Simulation summary

| Compound | Space group | System | Theory | Result | expt. |
|---|---|---|---|---|---|
| SrCa2Tl2As4 | C2/m | - | r2SCAN meta-GGA | volumetric mass density 5.379 g/cc; average nearest-neighbor distance 2.788 Å; unit-cell edge length a 14.50 Å; unit cell dimension b 4.334 Å; c 10.96 Å; β (conventional cell) 128.2 deg | - |
| monoclinic Zr2C | C2/m, #12 | - | r2SCAN meta-GGA | volumetric mass density 6.206 g/cc; average nearest-neighbor distance 2.299 Å; average bond length from Zr to its 3 closest atoms 2.299 Å | - |
| orthorhombic Hf3AlN2 | Immm, #71 | - | r2SCAN meta-GGA | volumetric mass density 11.02 g/cc; average nearest-neighbor distance 2.253 Å; unit-cell edge length a 3.181 Å; unit cell dimension b 5.273 Å; c 10.61 Å; mean bond length between the Al site and its 6 nearest neighbours 2.690 Å | - |
| Ti2WC2Si | P-6m2 | - | r2SCAN meta-GGA | volumetric mass density 7.716 g/cc; average nearest-neighbor distance 2.205 Å; unit-cell edge length a 3.083 Å; c 17.34 Å; mean bond length between the W site and its 3 nearest neighbours 2.125 Å | - |
| Sc2HfMn | P4/mmm | - | DFT (PBEsol) | volumetric mass density 7.088 g/cc; average nearest-neighbor distance 2.822 Å; unit-cell edge length a 3.143 Å; c 7.666 Å; mean bond length between the Mn site and its 12 nearest neighbours 2.857 Å | - |
| CoPtGe2Si2 | R-3m | - | r2SCAN meta-GGA | volumetric mass density 8.302 g/cc; average nearest-neighbor distance 2.371 Å; unit-cell edge length a 3.929 Å; c 20.44 Å; mean bond length between the Pt site and its 8 nearest neighbours 2.564 Å | - |
| cubic Cr7Ge | Pm-3, #200 | (001) plane strained biaxially by +1% | r2SCAN meta-GGA | volumetric mass density 7.666 g/cc; average nearest-neighbor distance 2.313 Å; minimum first-shell distance around Cr 2.221 Å; longest Cr–neighbour distance in the first coordination sphere 2.800 Å; strain perpendicular to the (001) plane -0.545 % | - |
| Eu2Ag2Al | Immm | - | DFT (PBEsol) | volumetric mass density 7.546 g/cc; average nearest-neighbor distance 2.883 Å; unit-cell edge length a 4.522 Å; unit cell dimension b 5.783 Å; mean bond length between the Eu site and its 15 nearest neighbours 3.468 Å | - |
| rhombohedral MgSn2 | R-3m, #166 | - | r2SCAN meta-GGA | volumetric mass density 5.255 g/cc; average nearest-neighbor distance 3.024 Å; unit-cell edge length a 4.523 Å; c 14.00 Å; mean bond length between the Sn site and its 3 nearest neighbours 3.008 Å | - |
| monoclinic SnGeO2 | Pc, #7 | - | r²SCAN+rVV10 | volumetric mass density 5.366 g/cc; average nearest-neighbor distance 1.956 Å; unit-cell edge length a 4.892 Å; unit cell dimension b 5.474 Å; c 5.163 Å; β (conventional cell) 91.50 deg | - |
| orthorhombic W3V | Cmcm, #63 | - | DFT (PBEsol) | volumetric mass density 16.67 g/cc; average nearest-neighbor distance 2.668 Å; unit-cell edge length a 8.754 Å; unit cell dimension b 8.812 Å; c 3.111 Å; mean bond length between the W site and its 14 nearest neighbours 2.873 Å | - |
| Ge5Sn3 | R3m | - | r2SCAN meta-GGA | volumetric mass density 5.457 g/cc; average nearest-neighbor distance 2.569 Å; unit-cell edge length a 4.260 Å; c 41.77 Å; mean bond length between the Sn site and its 4 nearest neighbours 2.633 Å | - |
| orthorhombic In4NAs3 | Amm2, #38 | - | r2SCAN meta-GGA | volumetric mass density 5.837 g/cc; average nearest-neighbor distance 2.412 Å; unit-cell edge length a 4.107 Å; unit cell dimension b 8.281 Å; c 11.68 Å; average first-shell bond length around the In site 2.430 Å | - |
| tetragonal V4Fe3Co3Al2 | I4/mmm, #139 | - | DFT (PBEsol) | volumetric mass density 7.283 g/cc; average nearest-neighbor distance 2.425 Å; unit-cell edge length a 3.999 Å; c 17.17 Å; average bond length from Fe to its 14 closest atoms 2.623 Å; average bond length from Co to its 14 closest atoms 2.622 Å | - |
| Cu4ZrTe4 | I-42m | - | r2SCAN meta-GGA | volumetric mass density 6.357 g/cc; average nearest-neighbor distance 2.626 Å; unit-cell edge length a 6.028 Å; c 12.31 Å; mean bond length between the Zr site and its 10 nearest neighbours 2.880 Å | - |
| cubic CdLu3N | Pm-3m, #221 | - | DFT (PBEsol) | volumetric mass density 10.90 g/cc; average nearest-neighbor distance 2.507 Å; unit-cell edge length a 4.630 Å; mean bond length between the Lu site and its 2 nearest neighbours 2.315 Å | - |
| trigonal Cu2Sn3 | P-3m1, #164 | - | r2SCAN meta-GGA | volumetric mass density 7.612 g/cc; average nearest-neighbor distance 2.685 Å; unit-cell edge length a 4.314 Å; c 6.539 Å; average first-shell bond length around the Sn site 3.051 Å | - |
| orthorhombic Zr2VN3 | Amm2, #38 | - | DFT (PBEsol) | volumetric mass density 7.019 g/cc; average nearest-neighbor distance 2.192 Å; unit-cell edge length a 2.821 Å; unit cell dimension b 2.992 Å; c 15.44 Å; mean bond length between the Zr site and its 6 nearest neighbours 2.260 Å | - |
| L12 CrNi3 | - | uniaxial strain ε = -2% along [001] | r2SCAN meta-GGA | volumetric mass density 8.663 g/cc; average nearest-neighbor distance 2.480 Å; minimum first-shell distance around Cr 2.480 Å; longest Cr–neighbour distance in the first coordination sphere 2.514 Å; average transverse strain 0.797 % | - |
| orthorhombic NbGe2 | Fddd, #70 | - | r2SCAN meta-GGA | volumetric mass density 8.081 g/cc; average nearest-neighbor distance 2.623 Å; unit-cell edge length a 4.989 Å; unit cell dimension b 8.845 Å; c 8.872 Å; mean bond length between the Nb site and its 14 nearest neighbours 2.978 Å | NbGe2 (CrSi2 type, P6222): density = 8.2 g/cm³ (x-ray density) |
| C49 HfSi2 | Cmcm | - | r2SCAN meta-GGA | volumetric mass density 8.025 g/cc; average nearest-neighbor distance 2.554 Å; unit-cell edge length a 3.656 Å; unit cell dimension b 14.59 Å; c 3.642 Å; mean bond length between the Hf site and its 10 nearest neighbours 2.781 Å | density = 8.03 g/cm³ (theoretical density), a = 3.677, b = 14.55, c = 3.649 Å (X-ray diffraction, on the paper's own axes) |
| cubic ZrPd2Ga | Fm-3m, #225 | - | r2SCAN meta-GGA | volumetric mass density 9.406 g/cc; average nearest-neighbor distance 2.778 Å; unit-cell edge length a 6.415 Å; mean bond length between the Ga site and its 8 nearest neighbours 2.778 Å | a = 6.375 Å (polycrystal, powder XRD) |
| cubic TiWMoIr | F-43m, #216 | - | r2SCAN meta-GGA | volumetric mass density 14.18 g/cc; average nearest-neighbor distance 2.704 Å; unit-cell edge length a 6.245 Å; mean bond length between the W site and its 8 nearest neighbours 2.704 Å | - |
| tetragonal Mn3RuSn8 | P422, #89 | - | r2SCAN meta-GGA | volumetric mass density 8.202 g/cc; average nearest-neighbor distance 2.791 Å; unit-cell edge length a 6.684 Å; c 5.508 Å; average bond length from Mn to its 10 closest atoms 2.853 Å; average bond length from Ru to its 10 closest atoms 2.799 Å | - |
| trigonal V4CN | P-3m1, #164 | - | r2SCAN meta-GGA | volumetric mass density 6.011 g/cc; average nearest-neighbor distance 2.004 Å; unit-cell edge length a 2.870 Å; c 8.901 Å; mean bond length between the V site and its 3 nearest neighbours 2.004 Å | - |
| Hf5Zr3O4 | Cm | - | r2SCAN meta-GGA | volumetric mass density 10.99 g/cc; average nearest-neighbor distance 2.268 Å; unit-cell edge length a 10.22 Å; unit cell dimension b 6.356 Å; c 7.648 Å; β (conventional cell) 131.6 deg | - |
| orthorhombic CaMgPb | Pnma, #62 | - | r2SCAN meta-GGA | volumetric mass density 5.424 g/cc; average nearest-neighbor distance 3.058 Å; unit-cell edge length a 7.932 Å; unit cell dimension b 4.729 Å; c 8.865 Å; mean bond length between the Pb site and its 9 nearest neighbours 3.187 Å | - |
| MgSnTe | F-43m | - | DFT (PBEsol) | volumetric mass density 4.765 g/cc; average nearest-neighbor distance 3.129 Å; unit-cell edge length a 7.226 Å; mean bond length between the Sn site and its 8 nearest neighbours 3.129 Å | - |
| trigonal K2Ga2S3Te | P3m1, #156 | at 1 GPa | rVV10 | volumetric mass density 3.049 g/cc; average nearest-neighbor distance 2.693 Å; mean bond length between the K site and its 4 nearest neighbours 3.204 Å | - |
| orthorhombic Mg6ZnSn | Amm2, #38 | - | r2SCAN meta-GGA | volumetric mass density 3.203 g/cc; average nearest-neighbor distance 3.034 Å; mean bond length between the Zn site and its 12 nearest neighbours 3.098 Å | - |
| hexagonal HfAgGa | P-6m2, #187 | - | r2SCAN meta-GGA | volumetric mass density 11.05 g/cc; average nearest-neighbor distance 2.722 Å; unit-cell edge length a 4.468 Å; c 3.095 Å; mean bond length between the Ag site and its 3 nearest neighbours 2.579 Å | - |
| tetragonal GaAl4As2Bi3 | I-4m2, #119 | - | r2SCAN meta-GGA | volumetric mass density 5.635 g/cc; average nearest-neighbor distance 2.617 Å; unit-cell edge length a 4.309 Å; c 30.29 Å; mean bond length between the Bi site and its 4 nearest neighbours 2.708 Å | - |